Formula; Space group; Case; Theory; Result; experiment
In; P6₃/mmc; Sn_In center (site 2 of 2), 25% Sn-doped; GGA-PBE; "lattice constant a 3.375 Å; lattice constant c 11.25 Å; mean distance from the doped site to its 12 nearest neighbours 3.393 Å; change in volume per atom 0.651 %"; -
K2NiF4-type Ba₂RuO₄; I4/mmm; -; GGA-PBE; "lattice constant a 4.015 Å; lattice constant c 13.56 Å; density 6.681 g/cm³; mean distance to the nearest neighbour 2.234 Å; shortest distance between two atoms 2.008 Å"; a = 3.99, c = 13.43 Å (K2NiF4 type, powder, synthesised at 65 kbar and 1200 C, x-ray diffraction)
chromatite (CaCrO₄); -; -; GGA-PBE; "lattice constant a 7.337 Å; lattice constant c 6.314 Å; density 3.050 g/cm³; mean distance to the nearest neighbour 1.785 Å; shortest distance between two atoms 1.657 Å"; a = 7.242, c = 6.29 Å (chromatite), density = 3.12 g/cm³
ordered MoS₁.₇₅Se₀.₂₅; P3m1; N_S center (site 5 of 7), 3.57% N-doped; PBE+D3(BJ); "lattice constant a 3.158 Å; lattice constant c 24.20 Å; mean distance from the doped site to its 3 nearest neighbours 2.008 Å; change in volume per atom -0.858 %"; -
ordered CsI₀.₅Br₀.₅; P4/mmm; Se_Br center, on 1 of 8 sublattice sites; GGA-PBEsol; "lattice constant a 5.270 Å; lattice constant c 7.455 Å; mean distance from the doped site to its 6 nearest neighbours 3.757 Å; change in volume per atom 0.142 %"; -
PtPd₅Si₃; Cm; -; GGA-PBEsol; "lattice constant a 6.518 Å; lattice constant b 11.08 Å; lattice constant c 3.474 Å"; -
Ge₂BiSbTe₅; R3m; Cu_Ge center (site 1 of 2), 25% Cu-doped; rev-vdW-DF2; "lattice constant a 4.236 Å; lattice constant c 53.54 Å; mean distance from the doped site to its 3 nearest neighbours 2.533 Å; change in volume per atom -1.562 %"; -
Ti₂CN; P3̄m1; -; GGA-PBEsol; "lattice constant a 3.007 Å; lattice constant c 14.72 Å"; -
half-Heusler ScAuSn; -; -; GGA-PBEsol; "lattice constant a 6.420 Å; density 9.053 g/cm³; mean distance to the nearest neighbour 2.780 Å; shortest distance between two atoms 2.780 Å"; a = 6.422 Å (MgAgAs type, X-ray powder diffraction)
MgZn₅S₆; P3m1; Se_S center (site 4 of 6), on 1 of 18 sublattice sites; GGA-PBE; "lattice constant a 3.884 Å; lattice constant c 19.11 Å; mean distance from the doped site to its 4 nearest neighbours 2.494 Å; change in volume per atom 0.848 %"; -
2H-WTe₂; -; -1.5% biaxial strain in the (0001) plane; rev-vdW-DF2; "lattice constant a 3.496 Å; lattice constant c 14.20 Å"; -
La2Sb; I4/mmm; -; GGA-PBEsol; "lattice constant a 4.579 Å; lattice constant c 18.00 Å; density 7.030 g/cm³; mean distance to the nearest neighbour 3.278 Å; shortest distance between two atoms 3.238 Å"; a = 4.629, c = 18.098 Å (diffraction), density = 6.87 g/cm³ (298 K, X-ray density)
Zn₃SiSe; P3m1; -; r2SCAN+D3(BJ); "lattice constant a 4.028 Å; lattice constant c 6.944 Å; density 5.159 g/cm³; mean distance to the nearest neighbour 2.434 Å; mean spacing of the layers 6.944 Å"; -
PbGeSi₁₄; P4̄2m; Al_Si center (site 5 of 5), on 1 of 28 sublattice sites; GGA-PBE; "lattice constant a 5.556 Å; lattice constant c 11.33 Å; mean distance from the doped site to its 4 nearest neighbours 2.475 Å; change in volume per atom 0.768 %"; -
In₃Al₄P₄As₃; Cm; Se_As center (site 3 of 3), on 1 of 9 sublattice sites; GGA-PBE; "lattice constant a 7.100 Å; lattice constant b 4.102 Å; lattice constant c 23.58 Å; mean distance from the doped site to its 4 nearest neighbours 2.586 Å; change in volume per atom 0.605 %"; -
ordered HfS₁.₅Se₀.₅; P3m1; P_S center (site 3 of 3), on 1 of 12 sublattice sites; r2SCAN+D3(BJ); "lattice constant a 3.660 Å; lattice constant c 11.81 Å; mean distance from the doped site to its 3 nearest neighbours 2.534 Å; change in volume per atom -1.050 %"; -
TaMoSe₄; Pmmn; -; PBE+D3(BJ); "lattice constant a 3.355 Å; lattice constant b 12.57 Å; lattice constant c 5.821 Å; density 8.021 g/cm³; mean distance to the nearest neighbour 2.551 Å; mean spacing of the layers 6.284 Å"; -
ordered Si₀.₅Sn₀.₅; Ama2; -; r²SCAN; "lattice constant a 5.277 Å; lattice constant b 6.451 Å; lattice constant c 10.31 Å"; -
Na₄AgCl₅; Immm; Se_Cl center (site 2 of 3), on 1 of 15 sublattice sites; GGA-PBE; "lattice constant a 4.037 Å; lattice constant b 5.681 Å; lattice constant c 20.09 Å; mean distance from the doped site to its 6 nearest neighbours 2.881 Å; change in volume per atom 1.360 %"; -
ordered Ge₁.₅Si₁.₅N₄; Cc; O_N center (site 5 of 8), on 1 of 16 sublattice sites; GGA-PBEsol; "lattice constant a 8.037 Å; lattice constant b 13.83 Å; lattice constant c 5.841 Å; mean distance from the doped site to its 3 nearest neighbours 1.895 Å; change in volume per atom 1.445 %"; -
Bi₃Se₄; R3̄m; P_Se center (6-fold site), 25% P-doped; PBE+D3(BJ); "lattice constant a 4.119 Å; lattice constant c 38.63 Å; mean distance from the doped site to its 6 nearest neighbours 2.915 Å; change in volume per atom -4.590 %"; -
Fe₂GaAs; P2₁; -; DFT-LDA; "lattice constant a 4.541 Å; lattice constant b 4.540 Å; lattice constant c 4.587 Å; density 9.008 g/cm³; mean distance to the nearest neighbour 2.306 Å; β of the conventional cell 92.23 °"; -
Au₂CuSn₃; P3̄m1; Sb_Sn center (site 1 of 3), 5.56% Sb-doped; GGA-PBE; "lattice constant a 4.343 Å; lattice constant c 16.38 Å; mean distance from the doped site to its 6 nearest neighbours 2.839 Å; change in volume per atom 0.103 %"; -
GaAl₃As₃Bi; R3m; Sn_Ga center, on 1 of 4 sublattice sites; r²SCAN; "lattice constant a 4.168 Å; lattice constant c 40.64 Å; mean distance from the doped site to its 4 nearest neighbours 2.671 Å; change in volume per atom 2.043 %"; -